Simulation summary

## chalcopyrite ZnGeAs2 (I-42d)
HSE06 results
cell volume per atom: 22.8 Å3/atom
measured: volume 22.40 Å³/atom (diffraction)

## orthorhombic VMnIrNi (No. 47), under uniaxial strain of +1% in the [100] direction
WC results
remark: doubtful
density of states within about 0.2 eV of the Fermi energy: 0.946 states/eV per atom
⟨vF⟩: 2.909 10⁵ m/s
spin polarization around the Fermi energy: -1.35 %
max. atomic spin moment ms: 2.458 μB

## monoclinic Ca₄YScS₆ (No. 12)
r2SCAN results
calculated energy band gap: 0.00 eV

## tetragonal TiTa₂W (No. 123)
r2SCAN results
lowest zone-centre optic mode frequency (negative when imaginary): 89.97 cm-1

## tetragonal Mg₄SSe₂Te (No. 115)
r2SCAN results
formation energy: -1.39 eV per atom

## rhombohedral In₅NP₃As (No. 160)
GFN1-xTB (tight binding) results
cell volume per atom: 24.8 Å3/atom

## cubic BaLaGa₂O₆ (No. 225)
PBEsol results
cell volume per atom: 12.1 Å3/atom

## chalcopyrite AuInTe₂
PET-OMAD-S (machine-learned potential) results
cell volume per atom: 32.9 Å3/atom

## rhombohedral Mg₂BiSbO₆ (No. 148)
PBEsol+U+D3(BJ) results
εs: 18.9

## BaZnOSe (P63mc)
SCAN+rVV10 results
formation energy: -1.98 eV per atom

## tetragonal W₅Mo (No. 123), cell parameters taken from Nb₅Mo
PET-MAD-S 1.6 (machine-learned potential) results
lowest zone-centre optic mode frequency (negative when imaginary): 70.76 cm-1

## tetragonal ordered W₀.₅Mo₀.₅Pt (No. 123)
PBEsol results
density ρ: 18.52 g/cm^3
average distance from each atom to its closest neighbor: 2.708 angstrom
lattice parameter a: 2.708 angstrom
cell parameter along the c axis: 8.190 angstrom
⟨d⟩ from the Pt site to its 12 NNs: 2.772 angstrom

## half-Heusler HfRhBi
PBEsol results
remark: without LO-TO splitting
highest optical phonon frequency at Γ: 188 cm-1

## trigonal Ti₃V₃C₄Si₂ (No. 156)
rSCAN results
density of states within about 0.4 eV of the Fermi energy: 0.393 states/eV per atom

## orthorhombic Co₂ZnGe (No. 65)
MS2 results
density of states within about 0.4 eV of the Fermi energy: 0.599 states/eV per atom

## GaRhF6 (R-3)
PET-MAD-S 1.6+D3(BJ) (machine-learned potential) results
elastic tensor component C44: 67.65 GPa
ν (Hill average): 0.210
longitudinal wave velocity of the polycrystalline aggregate: 4.716 km/s
transverse wave speed cT in a polycrystalline solid: 2.856 km/s
Debye temperature from elastic constants: 417.7 K

## tetragonal PtCoNi₂Si₂ (No. 99), cell parameters taken from PtPdNi₂Si₂
r2SCAN results
density of states within about 0.2 eV of the Fermi energy: 0.191 states/eV per atom
spin polarization around the Fermi energy: -17.36 %
max. atomic spin moment ms: 1.241 μB

## Cd4Zn4S5Se3 (R3m)
r2SCAN results
remark: without LO-TO splitting
highest optical phonon frequency at Γ: 333 cm-1

## tetragonal IrCuZnAl (No. 119), cell parameters taken from IrCuZnGa
PET-OMAD-S (machine-learned potential) results
remark: without LO-TO splitting
highest optical phonon frequency at Γ: 293 cm-1

## trigonal Hf₂Ta₂CN₃ (No. 156)
HISS results
density of states within about 0.2 eV of the Fermi energy: 0.300 states/eV per atom

## Ti3NbAl2Ru6 (C2/m)
BLYP results
density of states within about 0.4 eV of the Fermi energy: 0.348 states/eV per atom

## monoclinic BaCaIn₂AsP (No. 12)
HSE06 results
calculated lowest direct bandgap: 0.709 eV
direction-averaged hole mass mh (harmonic mean): 0.365 m_e

## tetragonal BaCuGe₃ (No. 107)
r2SCAN results
density ρ: 6.563 g/cm^3
average distance from each atom to its closest neighbor: 2.710 angstrom
lattice parameter a: 4.553 angstrom
cell parameter along the c axis: 10.22 angstrom
⟨d⟩ from the Cu site to its 5 NNs: 2.534 angstrom

## tetragonal Ti₂Cu₂Si₂AsP (No. 99)
PBEsol results
density of states within about 0.2 eV of the Fermi energy: 0.290 states/eV per atom
G_Hill: 87.14 GPa
Young's modulus (Voigt–Reuss–Hill average): 217.5 GPa
elastic tensor component C11: 270.2 GPa
elastic tensor component C12: 109.2 GPa
elastic tensor component C13: 92.28 GPa